First-principles data

| crystal | symmetry | system | method | volume [Å³/atom] | measured |
|---|---|---|---|---|---|
| cubic SrTiO3 | Pm-3m | - | DFT (r2SCAN) | 12 | volume = 11.91 Å³/atom (diffraction) |
| phenacite-type Ge3N4 | - | - | DFT (PBE) | 13 | - |
| tetragonal BaTiO3 | P4mm | - | DFT (PBEsol) | 13 | volume = 12.86 Å³/atom (diffraction) |
| Ag | Fm-3m | +2% uniaxial strain along [001] | DFT (PBE) | 18 | unstrained Ag (Fm-3m): volume = 16.87 Å³/atom (diffraction) |
| Ta2O5 | Pmmn | - | DFT (PBE) | 14 | Ta2O5 (Pmmm): volume = 12.73 Å³/atom (diffraction) |
| CsSnClI2 | Pmmm | - | revPBE | 47 | - |
| SnGeSi6 | P-42m | at 2 gigapascals | DFT (PBE) | 22 | - |
| Hf2CoRu3Si4 | C222 | - | DFT (PBE) | 15 | - |